orthorhombic P2O [Pnma, No. 62] | HSE06+D3(BJ) | calculated E_gap 0.0 eV
trigonal KRhS2 [P-3m1, No. 164] | r2SCAN+D3(BJ)-ATM | calculated E_gap 1.4 eV
hexagonal NaBrF2 [P63/mmc, No. 194], -1.5% uniaxial strain along [0001], other dimensions held | hybrid DFT (HSE06) | calculated minimum direct energy gap 3.235 eV
tetragonal InAuSn [I4/mmm, No. 139] | DFT (LDA) | softest optical mode frequency at q = 0 (negative if unstable) 28.77 cm-1
tetragonal scheelite BVO [I41/a, No. 88], -1.5% biaxial strain in the (110) plane | DFT-PBEsol | calculated E_gap 2.0 eV
KNaZn2P2 [P4mm] | DFT (LDA) | elastic stiffness constant C33 41.66 GPa | elastic stiffness constant C44 18.48 GPa | ν_H 0.250 | isotropic aggregate V_P 4.453 km s⁻¹ | polycrystalline transverse sound velocity 2.571 km s⁻¹ | θ_D from the mean sound velocity 314.8 K
cubic Laves phase YIr2 | MACE-MPA-0 (machine-learned potential) | atomic volume 18 Å3/atom [lab value: volume = 17.75 Å³/atom (diffraction)]
rhombohedral LaPt4Al3 [R-3m, No. 166] | rev-vdW-DF2 | calculated E_gap 0.0 eV
In3Al2P4Bi [R3m] | DFT (r2SCAN) (remark: without LO-TO splitting) | highest Γ-point phonon frequency 431 cm-1
orthorhombic KNa2CdH5 [Immm, No. 71] | PBE0-1/3 | calculated E_gap 3.1 eV
NiCuTe [F-43m], -1% biaxial strain in the (001) plane | HISS+SOC | atomic volume 16 Å3/atom
orthorhombic Fe6Ga3Al2V [Immm, No. 71] | DFT-PBEsol | density ρ 7.859 g cm⁻³ | mean NN distance 2.445 angstrom | a 4.020 angstrom | lattice parameter b 5.668 angstrom | c-axis lattice parameter 12.04 angstrom | mean nearest-neighbour (NN) distance of aluminum for a coordination number of 8 2.461 angstrom
K2NiF4-type Ba2RuO4 [I4/mmm] | DFT-PBEsol | atomic volume 15 Å3/atom
monoclinic Hf3ZnCd2Ga6 [C2/m, No. 12] | DFT (r2SCAN) | mean nearest-neighbour (NN) distance of zinc for a coordination number of 12 2.879 angstrom | mean nearest-neighbour (NN) distance of cadmium for a coordination number of 12 2.923 angstrom
trigonal CsCu3SSe [P3m1, No. 156] | DFT-PBEsol | θ_D from the mean sound velocity 163.4 K
CuAlCl4 [I-4] | DFT (r2SCAN) | density ρ 2.585 g cm⁻³ | mean NN distance 2.183 angstrom | a 5.455 angstrom | c-axis lattice parameter 10.03 angstrom | average of the 4 shortest interatomic distances from the Al site 2.155 angstrom
orthorhombic Pd3In [Pmmn, No. 59] | r2SCAN-L | ΔE_f -0.5 eV atom⁻¹ [lab value: Pd3In (I4/mmm): formation enthalpy = -212.6 kJ/mol (powder, 320 K, liquid-tin solution calorimetry)]
orthorhombic HgBe3Te4 [Amm2, No. 38] | LDA+SOC | softest optical mode frequency at q = 0 (negative if unstable) 29.34 cm-1
cubic AgCu4Sn [F-43m, No. 216] | TPSS | density of electronic states g(E) within roughly 0.2 eV on either side of the Fermi level 0.390 states/eV per atom
3R-tungsten disulfide, -2.4% biaxial strain in the (0001) plane | r2SCAN+D3(BJ) | strain energy per atom 21.39 meV/atom | mean in-plane stress σ_∥ (positive = tensile) -8.154 GPa
monoclinic Sr2Sc3InO8 [Cm, No. 8], +2.25% biaxial strain in the (100) plane | B3LYP | calculated minimum direct energy gap 5.075 eV | strain energy per atom 10.77 meV/atom | mean in-plane stress σ_∥ (positive = tensile) 5.678 GPa
rhombohedral Sr2Au3Si [R-3m, No. 166] | DFT (r2SCAN) | ΔE_f -0.6 eV atom⁻¹
antiperovskite Ca3PbO [Pm-3m] | DFT (r2SCAN) | atomic volume 23 Å3/atom [lab value: volume = 22.77 Å³/atom (diffraction)]
SrTiGe [P4/nmm] | DFT-PBEsol | density ρ 4.340 g cm⁻³ | mean NN distance 2.824 angstrom | a 4.194 angstrom | c-axis lattice parameter 9.053 angstrom | average of the 4 shortest interatomic distances from the Ti site 2.618 angstrom